| Crystal | Space group | System | Method | Remark | Result | measured |
|---|---|---|---|---|---|---|
| cubic BN | - | +1.5% uniaxial strain along [111] | DFT (LDA) | - | calculated band gap 4.4 eV | unstrained BN (cubic, F-43m): band gap 6.1 eV |
| orthorhombic HfTa₂C₃ | Immm | -1% biaxial strain in the (001) plane | LDA+SOC | - | density of states within about 0.2 eV of the Fermi level 0.276 states/eV per atom | - |
| orthorhombic In₂PAs | Pmm2 | - | DFT-PBEsol | doubtful: the gap is so narrow that the bands may be crossed or inverted | calculated band gap 0.1 eV | - |
| orthorhombic Ta₂NbN₃ | Imm2 | +1.2% biaxial strain in the (001) plane | DFT-PBEsol | - | density of states within about 0.4 eV of the Fermi level 0.125 states/eV per atom; energy relative to the unstrained cell 6.159 meV/atom; mean in-plane stress, positive in tension 7.353 GPa | - |
| tetragonal Al₄SbAs₂P | P4̄2m | - | DFT-PBE | - | elastic constant C13 47.39 GPa; elastic constant C33 100.3 GPa; elastic constant C44 48.36 GPa; Poisson's ratio (Hill average) 0.256; Vickers hardness (empirical estimate) 5.717 GPa; longitudinal speed of sound in a polycrystal 5.748 km/s | - |
| cubic Al₄SbAs₃ | P4̄3m | +0.75% biaxial strain in the (001) plane | DFT-PBEsol | - | lowest optical phonon at the zone centre (negative if imaginary) 78.68 cm⁻¹ | - |
| tetragonal WS₃ | P4/ncc | at 3 GPa | DFT (LDA) | - | calculated band gap 0.3 eV | - |
| rock salt GeSe | - | at 1 GPa | DFT (LDA) | - | volume 21 Å³ per atom | GeSe (Pnma) at ambient pressure: volume 22.57 Å³/atom (diffraction) |
| hexagonal In₂NP | P6̄m2 | - | rev-vdW-DF2 | - | formation energy 0.6 eV per atom | - |
| trigonal C₂Si | P3m1 | - | DFT-PBEsol | - | bulk modulus 249 GPa | - |
| rhombohedral PbZnS₂ | R3̄m | - | HSEsol | - | calculated band gap 0.7 eV | - |
| PbZrN2 | P3m1 | at 4.5 GPa | PBE+D3(BJ) | - | volume 18 Å³ per atom | - |
| tetragonal Ti₇Cu₃Al₄ | P4mm | - | EAM (force field) | - | lowest optical phonon at the zone centre (negative if imaginary) 34.07 cm⁻¹ | - |
| hexagonal Be₃Al | P6̄m2 | - | DFT-PBEsol | without LO-TO splitting | highest zone-center phonon frequency 562 cm⁻¹ | - |
| L12 ScIn₃ | - | - | DFT-r2SCAN | - | density of states within about 0.2 eV of the Fermi level 0.483 states/eV per atom; mean Fermi velocity 6.053 10⁵ m/s | - |
| Cd3In | Pm-3m | - | DFT-PBE | - | lowest optical phonon at the zone centre (negative if imaginary) 51.80 cm⁻¹ | - |
| YTiGe | P4/nmm | -1.2% biaxial strain in the (001) plane | DFT-PBEsol | - | volume 20 Å³ per atom | unstrained YTiGe (P4/nmm): volume 20.85 Å³/atom (diffraction) |
| tetragonal CaRuO₃ | I4/mcm | - | DFT-r2SCAN | - | volume 11 Å³ per atom | CaRuO3 (Pnma): volume 11.29 Å³/atom (diffraction) |
| trigonal In₃PAs₂ | P3m1 | +3% biaxial strain in the (0001) plane | DFT-PBE | - | lattice constant a 4.440 Å; lattice constant c 10.39 Å; density 4.916 g/cm³; mean distance to the nearest neighbour 2.644 Å; shortest distance from P to its first shell of neighbours 2.586 Å; longest distance from P to its first shell of neighbours 2.672 Å | - |
| Cd2SeTe | P3m1 | +3% biaxial strain in the (0001) plane | GW (G0W0@PBE) | - | calculated smallest direct gap 0.855 eV | - |
| monoclinic InAl₃SbAs₃ | Cm | - | MACE-MPA-0 (machine-learned potential) | - | shear modulus (Hill average) 27.90 GPa; Young's modulus (Hill average) 72.88 GPa; Poisson's ratio (Hill average) 0.306; Vickers hardness (empirical estimate) 4.213 GPa; longitudinal speed of sound in a polycrystal 4.816 km/s; transverse speed of sound in a polycrystal 2.546 km/s | - |
| cubic Y₂O₃ | Ia3̄ | - | MACE-MPA-0 (machine-learned potential) | - | bulk modulus 137 GPa | bulk modulus 145 GPa |
| monoclinic MgCdZn₂Te₄ | Cm | +1.5% biaxial strain in the (001) plane | DFT-r2SCAN | - | volume 32 Å³ per atom | - |
| monoclinic SnMoTe₄ | P2/m | - | DFT (LDA) | - | lowest optical phonon at the zone centre (negative if imaginary) 51.02 cm⁻¹ | - |